DFT results

- S [No. 15], at 6 GPa: HSE06+D3 volume 20 Å³ per atom [experiment: S (Fddd) at ambient pressure: volume 26.15 Å³/atom (293 K, diffraction)]
- W3NbS6Te2 [Imm2]: HSE06+D3(BJ) volume 19 Å³ per atom
- Mn₂Fe₃Sn₃ [No. 47]: MACE-MPA-0 (machine-learned potential) volume 16 Å³ per atom
- Ag₃TeO₃F₃ [No. 146]: GGA-PBEsol volume 14 Å³ per atom
- C₆H₁₈Cl₂N₂Pd [No. 12]: r²SCAN+rVV10 volume 9 Å³ per atom [experiment: volume 9.79 Å³/atom (diffraction)]
- URhGa [No. 189]: r²SCAN (remark: doubtful) volume 19 Å³ per atom
- ordered K₀.₅Na₀.₅AlGe [No. 99]: r²SCAN volume 24 Å³ per atom
- C₄HClN₂S₂ [No. 14], at 1 GPa: LDA volume 14 Å³ per atom [experiment: C4HClN2S2 (P21/c) at ambient pressure: volume 16.40 Å³/atom (100 K, diffraction)]
- CO2-III [Cmce], at 6 GPa: rev-vdW-DF2 volume 11 Å³ per atom [experiment: CO2 (Pa-3) at ambient pressure: volume 14.82 Å³/atom (150 K, diffraction)]
- MgHgPt3Si [R3m]: PET-OMAD-S (machine-learned potential) volume 16 Å³ per atom
- NiZn₂Cu₅ [No. 47]: r²SCAN volume 12 Å³ per atom
- Mg₃CuO₄ [No. 65]: GGA-PBEsol volume 9 Å³ per atom
- Sn₅ZnSe₅Te [No. 25]: r²SCAN volume 28 Å³ per atom
- ordered ZnS₀.₅Se₀.₂₅Te₀.₂₅ [No. 42]: GGA-PBEsol (remark: doubtful: it relaxed to a cell whose proportions differ from the given one's by over 8%) volume 22 Å³ per atom
- GaB₂As₂Sb [No. 44], -0.5% biaxial strain in the (100) plane: r²SCAN volume 18 Å³ per atom
- Na2LaYSe4 [P2/m]: SevenNet-0 (machine-learned potential) volume 28 Å³ per atom
- bromoform (CHBr₃) [No. 173], at 4 GPa: HSE06+D3 volume 20 Å³ per atom
- UFe₂Si₂ [No. 139], +0.75% biaxial strain in the (001) plane: TM (remark: doubtful) volume 14 Å³ per atom
- Cd₅Pb₂S₆Se [No. 160]: GGA-PBEsol volume 28 Å³ per atom
- Ta₆PdPt [No. 200], +0.8% uniaxial strain along [111]: EAM (force field) volume 18 Å³ per atom
- Hf₂Ge [No. 140], -1.5% uniaxial strain along [110]: HSE volume 19 Å³ per atom
- ZrPd2PtSi4 [Pm]: GGA-PBEsol volume 15 Å³ per atom
- Ga₂B₂N₃P [No. 160]: PET-OMAD-S (machine-learned potential) volume 10 Å³ per atom
- PtAu₂AgIn₂ [No. 160], at 3 GPa: r²SCAN volume 21 Å³ per atom
- Sr2Co3Sb4 [P-4m2]: r²SCAN volume 23 Å³ per atom
- C₁₈H₁₆Cl₂N₄O₂Te₂ [No. 2]: rVV10 volume 12 Å³ per atom
- InTe [No. 221]: mBEEF volume 28 Å³ per atom [experiment: InTe (Fm-3m): volume 29.22 Å³/atom (diffraction)]
- MgIr₂Sn₂ [No. 59]: SevenNet-l3i5 (machine-learned potential) volume 19 Å³ per atom
- AlB₂ [No. 191], -1% uniaxial strain along [1-100]: GGA-PBEsol volume 8 Å³ per atom
- Pb₄CdTe₅ [No. 12]: r²SCAN volume 33 Å³ per atom
- Au₅YS₄ [No. 2]: GGA-PBEsol volume 21 Å³ per atom
- HfRuGe [No. 62], -1% biaxial strain in the (100) plane: SevenNet-l3i5 (machine-learned potential) volume 17 Å³ per atom